According to PBE+U, Mn<sub>2</sub>ZrTiO<sub>6</sub> (R3) (remark: doubtful) has a hole effective mass (harmonic mean over directions) of 2.898 m_e.
At the DFT (PBE) level, LaGa<sub>2</sub> (P6/mmm) shows a D(E) averaged from about 0.2 eV below to about 0.2 eV above E<sub>F</sub> of 0.541 states/eV per atom and a mean Fermi velocity ⟨v<sub>F</sub>⟩ of 4.792 10⁵ m/s.
Experimentally, AlTaO4 (C2/m) at ambient pressure has a volume of 11.73 Å³/atom (diffraction). According to MACE-MPA-0 (machine-learned potential), AlTaO<sub>4</sub> (aluminum tantalate) (Cmc2<sub>1</sub>) (at 5 GPa) has an atomic volume of 11.8 A^3/atom.
In the lab, SiC (phase not stated) shows a shear modulus of 168 GPa (298 K) and a Young's modulus of 400 GPa (fiber). At the MACE-MPA-0 (machine-learned potential) level, 2H-silicon carbide shows a Hill shear modulus of 161.7 GPa, an E<sub>Hill</sub> of 388.8 GPa, a C11 of 456.1 GPa, a C12 of 132.8 GPa, a C13 of 52.53 GPa and a C33 of 572.7 GPa.
According to DFT (PBEsol), InSe (indium monoselenide) (Pnnm) (Pnnm before geometry optimization) has an atomic volume of 25.3 A^3/atom.
According to vdW-DF-C09, Ca<sub>2</sub>TiSnO<sub>6</sub> (Fm-3m) has an atomic volume of 12.4 A^3/atom.
According to DFT (PBE), Ti<sub>3</sub>B<sub>2</sub>Si (P6<sub>3</sub>/mmc) (+0.8% (0001) biaxial strain) has a D(E) averaged from about 0.4 eV below to about 0.4 eV above E<sub>F</sub> of 0.598 states/eV per atom, an E<sub>strained</sub> − E<sub>unstrained</sub> of 0.824 meV per atom and a mean in-plane stress (negative in compression) of 1.791 GPa.
Measurements on PbCrO3 (Pm-3m) find an ordered moment of 2.2 μB (cubic perovskite, powder, for Cr, neutron diffraction). According to DFT-LDA, PbCrO<sub>3</sub> (Pm-3m) (remark: not the ground state) has a D(E) averaged from about 0.2 eV below to about 0.2 eV above E<sub>F</sub> of 0.674 states/eV per atom, a spin polarization near the Fermi level of 74.79 % and a largest atomic spin magnetic moment of 1.659 μB.
Experimentally, unstrained WN (P-6m2) has a volume of 10.23 Å³/atom (diffraction). According to DFT-LDA, δ-tungsten mononitride (P-6m2) (under uniaxial strain of +1.2% in the [1-100] direction) has an atomic volume of 9.9 A^3/atom.
At the PW91 level, BaFe<sub>2</sub>HfO<sub>6</sub> (P4/mmm) (remark: doubtful: it includes the strain energy of another functional's geometry) shows an E<sub>f</sub> of -2.04 eV/atom.
According to DFT (PBEsol), LiBiCl<sub>6</sub> (R-3) has a lowest ω<sub>opt</sub>(Γ) (< 0 if imaginary) of 66.96 cm⁻¹.
Measurements on unstrained CsCl (Pm-3m) find a band gap of 8.3 eV. According to r2SCAN meta-GGA, CsCl (cesium chloride) (Fm-3m) (using the RbCl cell parameters) has a calculated band-gap energy of 5.51 eV.